Calculated properties

According to vdW-DF-C09, Cd1 Hf1 Mg3 O6 in R3m, No. 160 has a density of states within about 0.4 eV of the Fermi energy of 0.283 states/eV per atom.
In experiments on unstrained TiO2 (I41/amd), the volume is 11.36 Å³/atom (diffraction). According to r2SCAN meta-GGA, anatase (titania) (-1% uniaxial strain along [100]) has a volume per atom of 11 A^3/atom.
According to DFT-LDA, O1 Y2 in P-3m1, No. 164 (remark: doubtful: it includes the strain energy of another functional's geometry) has an E_form of -2.1 eV per atom.
At the PET-OMat-S (machine-learned potential) level, C2 Ge6 Si7 Sn1 in R3m, No. 160 shows an elastic stiffness c44 of 48.09 GPa, an isotropic Poisson ratio (VRH) of 0.235, a Vickers hardness H_V from an empirical formula of 7.766 GPa, a polycrystalline longitudinal sound velocity of 6.025 km/s, a shear sound speed (polycrystalline) of 3.547 km/s and a θ_D from elastic constants of 433.5 K.
According to SevenNet-0 (machine-learned potential), TaSn2 in Fddd has a B_0 of 87 GPa.
According to SevenNet-0 (machine-learned potential), Br2 K1 Tl1 in R-3m, No. 166 has a lowest Γ-point phonon frequency excluding acoustic modes (imaginary reported as negative) of 34.28 cm-1.
At the HSE06 hybrid DFT level, F4 Rb1 Sb1 in C2, No. 5 shows an electron effective mass of 1.33 m0.
According to WC, Mn4 Pb1 Se2 Te3 in I-4m2, No. 119 has a density of states within about 0.2 eV of the Fermi energy of 0.163 states/eV per atom, a spin polarisation in the vicinity of the Fermi level of -52.85 % and a largest local magnetic moment (spin contribution) of 4.770 Bohr magnetons.
Measurements on MgTiO3 (R-3) find a volume of 10.25 Å³/atom (diffraction). According to DFT (PBEsol), MgTiO3 in Cmcm has a volume per atom of 10 A^3/atom.
At the rMS-RPBEl level, AgPd2Zn in P4/mmm (started as P4/mmm) shows a density of states within about 0.2 eV of the Fermi energy of 0.249 states/eV per atom and a relative energy vs. the Fm-3m polymorph of -52.37 meV/atom.
According to PET-OMat-S+D3(BJ) (machine-learned potential), cadmium(II) sulfide in R3m, No. 160 (-3% uniaxial strain along [1-100]) has an energy difference ΔE with respect to the unstrained lattice of 3.072 meV/atom and a uniaxial stress σ (positive in tension) of -1.247 GPa.
According to SG4, Ba1 Ga6 Ru1 in P4/mmm, No. 123 has a volume per atom of 20 A^3/atom.
According to r2SCAN meta-GGA, Hf1 N2 Zr1 in C2/m, No. 12 (+1% biaxial strain in the (001) plane, other dimensions held) has an average nearest-neighbor distance ⟨d_NN⟩ of 2.257 Å, a minimum first-shell distance around N of 2.228 Å and a longest N–X distance (X = first-shell neighbor) of 2.346 Å.
At the r²SCAN+D3(BJ)-ATM level, C2H6N10S2 in P-1, No. 2 shows a volume per atom of 11 A^3/atom.
At the HSE06 hybrid DFT level, B2 P1 Sb1 in I-42d, No. 122 (on the lattice of B2PAs) shows a computed band gap of 1.5 eV.
According to MS2, TlAgMnSnBr6 in R3 has a largest local magnetic moment (spin contribution) of 4.368 Bohr magnetons.